Q: What does r²SCAN+U give for PuYbRa2O6 [Fm-3m]?
A: The average volume per atom is 17 A^3/atom.

Task: estimate the r²SCAN+rVV10 result for AcTlCs2Br6 [P21/c].
Answer: average volume per atom 42 A^3/atom

Q: What does r²SCAN+rVV10 give for Tm5Sb3 [Pnma]?
A: The average volume per atom is 26 A^3/atom.
Experiment gives it a volume of 26.37 Å³/atom (273 K, diffraction).

Q: What does r²SCAN+rVV10 give for ordered Rb3AuBr0.5Cl1.5 [C2/m]?
A: The average volume per atom is 38 A^3/atom.

Q: What does DFT-r2SCAN give for Rh3NiV2 [Cmmm]?
A: The average volume per atom is 13 A^3/atom.

Q: What does DFT-r2SCAN give for Rh3Ru [P4/mmm]?
A: The average volume per atom is 14 A^3/atom.

Q: What does r²SCAN+U+rVV10 give for W2NI8 [P-1]?
A: The average volume per atom is 34 A^3/atom.

Task: estimate the r²SCAN+rVV10 result for C8H8CuN10O4 [P21/c].
Answer: average volume per atom 10 A^3/atom